DFT results

ordered In0.25Ga0.75Se (space group No. 160) was studied in vdW-DF, where its theoretical smallest valence-to-conduction band gap at the same k-point equals 0.734 eV. BaMgAsF (space group No. 129) was studied in PET-MAD-S 1.6 (machine-learned potential), where its ΔEf equals -2.35 eV/atom. LiAgB2S4 (space group I-4) was studied in PBEsol, where its average electron effective mass equals 0.45 m₀. CaYAg2Ga4 (space group No. 38) was studied in PET-MAD-S 1.6 (machine-learned potential), where its atomic volume equals 19.5 A^3/atom. Within r²SCAN+D3(BJ), C4H5ClN2O4 (space group P21/c) (at 4.5 GPa) is found to have an atomic volume of 8.6 A^3/atom. Experiment gives C4H5ClN2O4 (P21/c) at ambient pressure a volume of 10.63 Å³/atom (294 K, diffraction). Within WC, Hf2Rh2GaAl (space group P-6m2) (on the lattice of Ti2Rh2GaAl) is found to have a N(E) within ~0.2 eV of EF of 0.472 states/eV per atom. Within PBEsol, Y2Hf2Co3 (space group No. 166) is found to have an atomic volume of 19.0 A^3/atom. InCu5Sn2 (space group No. 25) was studied in LDA, where its N(E) within ~0.2 eV of EF equals 0.298 states/eV per atom.